DFT results

When CoCr2O4 (Fd-3m) is measured, the band gap is 2.5 eV (single crystal, 10 K, optical conductivity onset from reflectivity). CoCr2O4 spinel was studied in r2SCAN, where its calculated E_gap equals 1.67 eV.
Within LDA, NiSnO2(OH)2 (P21, no. 4) is found to have a mean atomic volume of 8.3 Å³/atom.
In experiments on LaF3 (P-3c1), the bulk modulus is 100 GPa. Within r2SCAN, LaF3 (P63/m, no. 176) is found to have a bulk modulus B of 54 GPa.
Within an optimally tuned hybrid (PBE-based, with a spin-orbit correction), Tl2HgSnSe4 (I-42m) is found to have a calculated direct–fundamental bandgap difference (optimally tuned hybrid functional) of 0.00 eV.
Mn4Co4C (I4/mmm, no. 139) was studied in r2SCAN, where its mean atomic volume equals 11.3 Å³/atom.
Bi2CoMnO6 (P21/c, no. 14) was studied in r2SCAN, where its mean atomic volume equals 11.7 Å³/atom.
Ba5In4Te4S7 (Imm2) was studied in r2SCAN, where its ΔEf equals -1.57 eV/atom.
Within r2SCAN, Sr3Fe2O4Cl2 (I4/mmm, no. 139) is found to have a ΔEf of -2.41 eV/atom.
Sc2NiB6 (P4/mbm) was studied in PBE, where its modulus of elasticity in shear equals 137 GPa and its Young's modulus (Y) equals 333 GPa.
Within PBE, beta-tin Si is found to have a ΔEf of 0.29 eV/atom.
Within HSE06, CsMoO2F3 (Imma, no. 74) is found to have a calculated smallest direct gap of 5.17 eV.
CaSc2I6 (P312, no. 149) was studied in r²SCAN+rVV10, where its magnetic moment per atom equals 0.00 μB per atom.